Simulation summary

## rhombohedral BiI3 (R-3)
BEEF-vdW results
V/N: 50 Å3/atom
measured: volume = 42.23 Å³/atom (diffraction)

## ulexite (NaCaB5O6(OH)6·5H2O)
HSE06+D3 results
V/N: 8 Å3/atom
measured: volume = 8.61 Å³/atom (diffraction)

## wurtzite CdSe (P63mc)
GGA-PBEsol results
V/N: 28 Å3/atom
measured: volume = 28.05 Å³/atom (diffraction)

## antifluorite Mg2Sn (Fm-3m, #225)
BEEF-vdW results
V/N: 27 Å3/atom
measured: volume = 25.73 Å³/atom (diffraction)

## zinc blende CuF
DFT-LDA results
V/N: 13 Å3/atom

## type-II clathrate Na3Si17
revPBE results
V/N: 20 Å3/atom

## D022 VAl3
LAK results
V/N: 15 Å3/atom

## CaB4O7 (P21/c, #14)
B3LYP results
V/N: 10 Å3/atom